DFT results

[HSE06] tetragonal MgPdBN (space group P4/nmm, tetragonal): theoretical E_g = 0.00 eV
[PBEsol] monoclinic titanium manganese oxide TiMnO4 (space group P21/c, monoclinic): theoretical E_g = 0.50 eV
[GW (G0W0@HSE06)] tetragonal MgZn4SSe4 (space group I-4m2, tetragonal), constrained to the CdZn4SSe4 lattice: theoretical E_g = 3.07 eV
[r2SCAN] cubic barium manganese niobium oxide Ba2MnNbO6 (space group Fm-3m, cubic), AFM stacking of FM (001) layers: theoretical E_g = 0.00 eV
[PBEsol+DMFT] hexagonal NbMo2Se4Te2 (space group P-6m2, hexagonal): theoretical E_g = 0.00 eV
[sX-LDA] monoclinic CsLiTeBr4Cl2 (space group C2, monoclinic), at a pressure of 8 GPa: theoretical E_g = 2.47 eV
[PBEsol] orthorhombic Cs2Ca2H2Cl3F (space group Fmmm, orthorhombic): theoretical E_g = 3.15 eV
[r2SCAN+rVV10] orthorhombic silver palladium oxide Ag2PdO2 (space group Immm, orthorhombic), under biaxial strain of +2% in the (010) plane, other dimensions fixed: theoretical E_g = 0.19 eV
[HSE06] tetragonal Fe7Pb intermetallic (space group I4/mmm, tetragonal): theoretical E_g = 0.00 eV
[PBEsol] cubic Ir21B6Sn2 (space group Fm-3m, cubic): theoretical E_g = 0.00 eV
[vdW-DF2] orthorhombic hafnium platinum germanide HfPtGe (space group Pnma, orthorhombic): theoretical E_g = 0.00 eV
[GW (G0W0@r2SCAN)] orthorhombic barium strontium oxide BaSr3O8 (space group Fmmm, orthorhombic), under uniaxial strain of -3% in the [001] direction, other dimensions fixed: theoretical E_g = 5.07 eV
[HSE06] trigonal barium calcium sulfide Ba2CaS3 (space group P-3m1, trigonal): theoretical E_g = 3.07 eV
[HSE06] TaW2Ti4Nb2 (space group C2/m): theoretical E_g = 0.00 eV
[QSGW] orthorhombic lead tin magnesium telluride PbSnMgTe3 (space group Imm2, orthorhombic), under biaxial strain of +1% in the (100) plane: theoretical E_g = 0.46 eV
[mBJ] tetragonal sodium silver gallium selenide NaAgGa2Se4 (space group I-42m, tetragonal): theoretical E_g = 1.68 eV
[TASK] C7H8Cl2O4 (space group C2), at 8 GPa: theoretical E_g = 4.16 eV
[r2SCAN] monoclinic C4H6As10 (space group P21/c, monoclinic), at a pressure of 1 GPa: theoretical E_g = 0.22 eV
[mBEEF] tetragonal Sr2IrPt3In4 intermetallic (space group P-4m2, tetragonal): theoretical E_g = 0.00 eV
[PBEsol] Cd4Sn3S7 (space group Imm2), on the lattice of Pb4Sn3S7 (remark: doubtful: the gap is so narrow that the bands may be crossed or inverted): theoretical E_g = 0.09 eV
[HSE06+D3] fcc argon (space group Fm-3m, cubic), at a pressure of 2 GPa: theoretical E_g = 10.60 eV; vs experimental value: Ar (Fm-3m) at ambient pressure: band gap 14.2 eV (exciton series limit in absorption and reflection)
[HSE06] rhombohedral Zr2OsCo intermetallic (space group R-3m, rhombohedral), under biaxial strain of -1.5% in the (110) plane (remark: not the ground state): theoretical E_g = 0.00 eV
[HSE06] tetragonal Hg2SnSiAs4 (space group I-42m, tetragonal): theoretical E_g = 0.00 eV
[PBEsol] BaLa2MgS5 (space group I4/mcm), -2% uniaxial strain along [110]: theoretical E_g = 1.23 eV
[r2SCAN] V3MnGa2C2 (space group P-3m1), P-3m1 order with 0% unlike pairs: theoretical E_g = 0.00 eV
[PBEsol] tetragonal Ta4Pt5Pd intermetallic (space group P4/mmm, tetragonal), +3% uniaxial deformation along [100]: theoretical E_g = 0.00 eV
[HSE06] trigonal B6PBi3Sb2 (space group P3m1, trigonal): theoretical E_g = 0.46 eV
[PBEsol+SOC] hexagonal barium silver nickel antimonide Ba2AgNiSb2 (space group P-6m2, hexagonal): theoretical E_g = 0.00 eV
[HSE06] Ca4BiSe2Cl (space group I4/mmm): theoretical E_g = 1.93 eV
[r2SCANh] triclinic CuFeCl3Br (space group P1, triclinic): theoretical E_g = 1.74 eV
[HSE06] NbPSe (space group P4/nmm), on the lattice of UPSe: theoretical E_g = 0.00 eV
[DD-RSH-CAM] MgHg2ZnTe4 (space group P-4m2), +0.5% uniaxial strain along [001]: theoretical E_g = 1.30 eV